Simulation summary

Q: What does SevenNet-0 (machine-learned potential) give for Al2AsSb (P3m1)?
A: The elastic constant C44 is 21.76 GPa.

Experimentally, Cu2CdSnSe4 (I-42m) has a = 5.826 Å (tetragonal) and a density of 5.77 g/cm³ (stannite, 298 K).
Task: estimate the GGA-PBEsol result for stannite-type Cu2CdSnSe4.
Answer: unit-cell parameter a 5.813 angstrom, lattice constant c 11.41 angstrom, density 5.808 g cm⁻³ and average nearest-neighbor distance ⟨d_NN⟩ 2.451 angstrom

Q: What does GGA-PBEsol give for InGa2N3 (Cm) (-3% biaxial strain in the (001) plane, other dimensions held)?
A: The total energy per atom referenced to zero strain is 30.88 meV/atom and the avg. in-plane stress (+ = tension) is -13.16 GPa.

Q: What does SevenNet-l3i5 (machine-learned potential) give for TiNbN2 (P-6m2)?
A: The Voigt–Reuss–Hill shear modulus is 121.3 GPa, the polycrystalline Young's modulus (Hill) is 318.7 GPa, the elastic constant C11 is 537.3 GPa, the elastic constant C12 is 231.3 GPa, the elastic constant C13 is 163.5 GPa and the elastic constant C33 is 411.7 GPa.

Experiment gives ZnSe (F-43m) a volume of 22.76 Å³/atom (diffraction).
Task: estimate the GGA-PBEsol result for ZnSe.
Answer: mean atomic volume 22.4 Å^3/atom

Task: estimate the GGA-PBEsol result for CoNi2Cu2 (R3m) (-1.5% biaxial strain in the (0001) plane).
Answer: density of states N(E) averaged over approximately E_F ± 0.2 eV 0.924 states/eV per atom, degree of spin polarisation around E_F -51.06 %, largest atomic spin magnetic moment 1.601 μB, total energy per atom referenced to zero strain 6.736 meV/atom and avg. in-plane stress (+ = tension) -7.061 GPa

Task: estimate the r²SCAN result for In3CuSn2 (Immm) (on the lattice of Ag3CuSn2).
Answer: average nearest-neighbor distance ⟨d_NN⟩ 2.760 angstrom and mean first-shell distance at the In site 2.901 angstrom

Task: estimate the r²SCAN result for PbRu2ZrO6 (P4/mmm) (remark: doubtful: it includes the strain energy of another functional's geometry).
Answer: formation energy per atom -1.37 eV per atom

Q: What does PBE+U give for V2AsO5 (I4_1/amd)?
A: The formation energy per atom is -2.10 eV per atom.

Task: estimate the GGA-PBE result for W2MoS4Se2 (Cm).
Answer: directionally averaged hole effective mass (harmonic mean) 0.714 m_e

Q: What does MACE-MPA-0 (machine-learned potential) give for Ta2NbV3N6 (P-6) (+3% biaxial strain in the (0001) plane, other dimensions held)?
A: The total energy per atom referenced to zero strain is 34.32 meV/atom and the avg. in-plane stress (+ = tension) is 15.75 GPa.

Q: What does GGA-PBE give for ZrO2 (Pca21)?
A: The energy relative to the fluorite phase is -47.73 meV/atom.

Experiment gives unstrained SrTiO3 (cubic perovskite, Pm-3m) a smallest direct gap of 3.75 eV (Γ-Γ).
Q: What does GW (G0W0 from LDA) give for SrTiO3 (P4mm) (+0.8% biaxial strain in the (001) plane)?
A: The computed minimum direct band gap is 3.767 eV.

Q: What does r²SCAN give for Ba2AsVO6 (Pm) (on the lattice of Ba2SbVO6)?
A: The DOS at the Fermi level is 0.157 states/eV per atom and the degree of spin polarisation around E_F is 70.11 %.

Task: estimate the GW (G0W0 from PBE) result for LiOH (P4/nmm).
Answer: computed minimum direct band gap 7.495 eV

Experimentally, SiO2 (amorphous) has an electron mass of 0.5 m_e (film, tunnelling effective mass, thermally grown thin oxide, Fowler-Nordheim tunnelling).
Q: What does GGA-PBEsol give for SiO2 (Fddd) (+0.5% biaxial strain in the (001) plane)?
A: The conduction-band effective mass is 0.52 m_e.

Task: estimate the r²SCAN result for Li7TaO6 (R3) (+1% biaxial strain in the (0001) plane).
Answer: directionally averaged hole effective mass (harmonic mean) 1.211 m_e

Task: estimate the LDA result for B2NP (P3m1) (remark: without LO-TO splitting).
Answer: highest-frequency Γ mode without LO–TO splitting 986 cm⁻¹

As measured, NaCl (Fm-3m) at ambient pressure has a = 5.64 Å. As measured, NaCl (halite, Fm-3m) at ambient pressure has a density of 2.16 g/cm³ (298 K).
Q: What does r²SCAN give for NaCl (at 2 GPa)?
A: The unit-cell parameter a is 5.470 angstrom, the density is 2.371 g cm⁻³, the average nearest-neighbor distance ⟨d_NN⟩ is 2.735 angstrom, the minimum distance from Na to its nearest neighbors is 2.735 angstrom, the longest Na bond length in the first coordination shell is 2.735 angstrom and the ΔV/V_0 is -6.089 %.

Task: estimate the GGA-PBE result for MnO2 (P4_2nm) (-3% biaxial strain in the (001) plane).
Answer: net magnetization 0.00 μB per atom

Task: estimate the r²SCAN0 result for HfSiO4 (Cmc21).
Answer: computed minimum direct band gap 7.397 eV

Q: What does GGA-PBE give for InAlP2 (R3m) (on the lattice of GaAlP2)?
A: The lowest zone-center optical phonon frequency (negative if imaginary) is 56.76 cm⁻¹.

Task: estimate the GGA-PBEsol result for Li4Co3OF8 (Cm) (+2% biaxial strain in the (100) plane, other dimensions held) (remark: doubtful: the gap is so narrow that the bands may be inverted).
Answer: conduction-band effective mass 6.79 m_e

Task: estimate the PET-OMat-S (machine-learned potential) result for Mn2Te3 (R-3).
Answer: B_0 36 GPa